DFT results

La2FeAlO6 (R-3); MACE-MPA-0 (machine-learned potential) (remark: not the ground state); lowest optical phonon at the zone centre (negative if imaginary): 33.35 cm⁻¹
SnGeO4 (P21/c), (010) surface, 9.8 Å film; HSE06@PBE; ionization potential: 9.00 eV
silver chloride AgCl, (001) slab, thickness ≈ 11 Å; PBE+D3; calculated smallest direct gap: 2.219 eV
indium gallium zinc oxide InGaZnO₄ (R3m), (112̄0) surface, 8.3 Å thick layer; DFT-HSE06; ionization potential: 7.20 eV
B82-Zr₂Al(112̄0) surface (P6₃/mmc), 7.3 Å thick layer; DFT-PBEsol; calculated band gap: 0.00 eV [experiment: bulk Zr2Al (phase not stated): band gap 0 eV (metallic, no gap)]
Ca₂Ir₂S₅O (Amm2); DFT-PBE; density: 5.910 g/cm³; mean distance to the nearest neighbour: 2.350 Å; lattice constant a: 8.239 Å; lattice constant b: 3.682 Å; lattice constant c: 11.87 Å; mean distance from O to its 2 nearest neighbours: 2.157 Å
intermetallic HfNi₃(0001) surface (R3̄m), 6.3 Å thick layer; r2SCAN+rVV10; density of states within about 0.2 eV of the Fermi level: 0.879 states/eV per atom
SnSi2 (P3m1), (11-20) surface, 8.2 Å film, hydrogen-capped; DFT-PBEsol; calculated smallest direct gap: 1.114 eV
SnSi5Ge6 (P3m1), neutral Sn-on-Ge antisite (site 6 of 6), 36-atom cell; revTPSS; calculated gap between filled and empty levels: 0.000 eV
W₃MoS₅Se₃ (Pm), neutral molybdenum-on-selenium antisite (next to 1 Mo and 2 W), simulation box of 24 atoms; r2SCAN+rVV10; net spin moment of the cell: 2 μB; largest spin moment on one atom: 1.927 μB
rutile-type SiO₂(001) surface, 4.0 Å thick layer; DFT-PBE (remark: doubtful: it includes the strain energy of another functional's geometry); surface energy: 2.80 J/m2 [experiment: SiO2 (phase not stated): mean surface energy 0.287 J/m²]
ZrWN2 (P-6), Ti substituting for Zr (6-fold site), 11.1% Ti; DFT-r2SCAN; density of states within about 0.4 eV of the Fermi level: 0.151 states/eV per atom
antifluorite Li₂Se (Fm3̄m); MS2; volume: 17.7 Å³/atom [experiment: volume 18.05 Å³/atom (diffraction)]
perovskite SrSnO₃(001) surface (Pnma), 5.8 Å thick layer; DFT-PBE; electron affinity: 3.25 eV
niobium molybdenum nitride NbMoN₂ (P3m1), neutral molybdenum-on-niobium antisite (site 2 of 2), pure-element reservoirs, 32-atom supercell; AM05 (remark: doubtful: it includes the strain energy of another functional's geometry); formation energy: 1.06 eV
Ti2CN (R-3m); MACE-MPA-0 (machine-learned potential); volume: 9.8 Å³/atom
ZrMoN2 (P-6m2), (11-20) surface, 6.0 Å film; DFT-PBEsol; mean distance to the nearest neighbour: 2.063 Å; distance between the film's outermost nuclei: 4.596 Å; shortest distance between two atoms: 1.990 Å
PbGeSi6C6Sn2 (Pm); DFT-PBE; volume: 15.2 Å³/atom
hafnium titanium oxide HfTi₃O₈ (C222), indium-on-titanium substitution (site 1 of 2), site fraction 1/9; DFT-PBE; calculated widest gap near the Fermi level: 1.967 eV; calculated gap between filled and empty levels: 0.325 eV
delta′-NbN (P63/mmc), (10-10) surface, 10.2 Å film; DFT-PBE; calculated band gap: 0.00 eV [experiment: bulk NbN (phase not stated): band gap 0 eV (a metal, no gap)]
Na₂SeO₄ (Fddd); DFT-PBE; calculated widest gap near the Fermi level: 3.410 eV; calculated gap between filled and empty levels: 3.410 eV
GeSiO₄(100) surface (P4̄2₁m), 8.6 Å thick layer; DFT (LDA); electron affinity: 5.58 eV
GeSb₂Te₄ (R3̄m), arsenic-on-tellurium substitution (next to 3 Sb and 3 Te), site fraction 1/16; DFT-PBEsol; lattice constant a: 4.200 Å; lattice constant c: 39.14 Å; mean distance from the doped site to its 6 nearest neighbours: 2.955 Å; change in volume per atom: -1.327 %
indium aluminum nitride InAlN₂ (I4̄2d), neutral vacancy on the aluminum sublattice, simulation box of 32 atoms; mBJ; net spin moment of the cell: 3 μB; largest spin moment on one atom: 0.536 μB